First-principles data

Formula & Space group & Case & Method & Remark & Magnetization M [μ_B/atom] & experiment \\
\hline
Ni$_2$RuCo$_7$ & P3m1 & - & r2SCAN & - & 1.38 & - \\
L12 Pt$_3$Co & - & noncoplanar tetrahedral spin state & PBEsol & - & 0.00 & Co0.25Pt0.75 (Pm-3m): saturation moment per atom = 0.61 μB \\
Al$_4$Pt$_2$Ru & C2/m & - & MS0 & - & 0.05 & - \\
Co5CuAl6 & Cmmm & - & PBEsol & - & 0.05 & - \\
Co$_5$Ti & F-43m & under biaxial strain of +1.5% in the (001) plane & PBEsol & doubtful & 1.07 & - \\
Ni$_7$Fe$_2$Mn$_5$ & P4/mmm & - & HSE06 & - & 2.39 & - \\
Fe5GaAl4 & P4/mmm & - & OFR2 & - & 0.35 & - \\
NiCrF$_6$ & R-3 & -3% biaxial strain in (0001), no Poisson relaxation & r²SCAN+rVV10 & - & 0.00 & - \\